Computed values

| Compound | Symmetry | Case | Theory | c-axis κ_lat at 300 K from first-principles Boltzmann transport (r²SCAN) [W m-1 K-1] | measured |
|---|---|---|---|---|---|
| ordered Zr0.5Ti0.5RuIrAl | No. 115 | temperature: 300 | r²SCAN | 14.82 | - |
| zinc-blende BP | No. 216 | temperature: 300 | r²SCAN | 469.38 | thermal conductivity = 350 W/(m K) (300 K) |
| Be10O7N2 | No. 160 | temperature: 300, grain: 20 | r²SCAN | 62.09 | - |
| Zn2SbI | No. 122 | temperature: 300 | r2SCAN+rVV10 | 0.84 | - |
| RhAlMgO4 | No. 74 | temperature: 300, grain: 20 | r²SCAN | 45.52 | - |
| cubic double perovskite WMgBa2O6 | - | temperature: 300 | r²SCAN | 7.36 | - |
| AlLi2BS4 | No. 82 | temperature: 300 | r²SCAN | 16.58 | - |
| CuZn2AlTe4 | I-4 | temperature: 300 | r²SCAN | 10.84 | - |